Calculated properties

PBEsol gives Ti₄RhN₂ in I4/mmm a formation energy of -1.38 eV/atom.

r2SCAN gives Ni2SnAs in Pmmn a formation energy of -0.28 eV/atom.

r²SCAN+rVV10 predicts that Cu₃GaTe₄ in I4̄2m has a formation energy of -0.19 eV/atom.

r2SCAN predicts that MgAl₂SiP₄ in Cm has a formation energy of -0.63 eV/atom.

HSE06 predicts that BaWNF₅ in Pmn2₁ has a formation energy of -2.77 eV/atom.

r2SCAN gives Be6SiO8 in P-42m a formation energy of -2.93 eV/atom.

r2SCAN gives MgAlSiP₃ in C222₁ a formation energy of -0.58 eV/atom.

r²SCAN+U predicts that Cu₂ZnO₃ in I4̄m2 has a formation energy of -1.08 eV/atom.

r²SCAN+rVV10 predicts that ordered Hg₀.₅Cd₀.₂₅Zn₀.₂₅Te in P4̄2m has a formation energy of -0.33 eV/atom.

vdW-DF3-opt2 gives 2H-MoTe2 in P63/mmc a formation energy of -0.26 eV/atom. In the lab, MoTe2 (P21/m) shows a formation enthalpy of -84 kJ/mol (powder, 298.15 K, quoted from O'Hare and Hope).

r2SCAN predicts that VMnCo₄Ge₂ in Amm2 (without spin polarization) has a formation energy of 0.10 eV/atom.

r2SCAN gives CoMn₅S₄ in Pm a formation energy of -0.72 eV/atom.

r²SCAN+rVV10 predicts that ZnGe2B12 in Pnma has a formation energy of 0.01 eV/atom.

r²SCAN+rVV10 predicts that BaB₃N₃F₂ in P1̄ has a formation energy of -2.31 eV/atom.

r2SCAN gives TaWSi₄ in P4/mmm a formation energy of -0.35 eV/atom.

r2SCAN gives Cu7Zn2Al in Cmmm a formation energy of -0.13 eV/atom.